Computed values

When ordered K₀.₅Na₀.₅NbO₃ [R3, rhombohedral] is calculated with r²SCAN+rVV10, the E_f is -2.8 eV atom⁻¹. When Ba₂Cd₂SbAs₂ [C2/m, monoclinic] is calculated with r²SCAN+rVV10, the E_f is -0.9 eV atom⁻¹. We ran r²SCAN+rVV10 on BaCdGa [P6̄m2, hexagonal] and found that its E_f is -0.4 eV atom⁻¹. We ran DFT (r2SCAN) on Bi₂Be₂O₅ [C2/c, monoclinic] and found that its E_f is -1.9 eV atom⁻¹. When SbTeI (antimony telluroiodide) [Pnma, orthorhombic] is calculated with r²SCAN+rVV10, the E_f is -0.3 eV atom⁻¹. Measurements on SbTeI (C2/m) find a formation enthalpy of -55.9 kJ/mol (at 298 K, by electromotive force measurements). We ran DFT (r2SCAN) on LiCuSe [Pca2₁, orthorhombic] and found that its E_f is -0.7 eV atom⁻¹. We ran DFT (r2SCAN) on ScTi₂N₃ [P6₃/mmc, hexagonal] and found that its E_f is -1.9 eV atom⁻¹. We ran DFT (r2SCAN) on Hf2C [R-3m] and found that its E_f is -0.7 eV atom⁻¹. We ran DFT (r2SCAN) on MgAuGa [F4̄3m, cubic] and found that its E_f is -0.4 eV atom⁻¹. When W₃NiP₂ [P2₁/m, monoclinic] is calculated with DFT (r2SCAN), the E_f is -0.1 eV atom⁻¹. When (C₄H₅O₂N₃)(NH₃) [P1, triclinic] is calculated with r²SCAN+D4, the E_f is -0.4 eV atom⁻¹. We ran DFT (r2SCAN) on TaTc₂Ge [Fm3̄m, cubic] and found that its E_f is -0.4 eV atom⁻¹.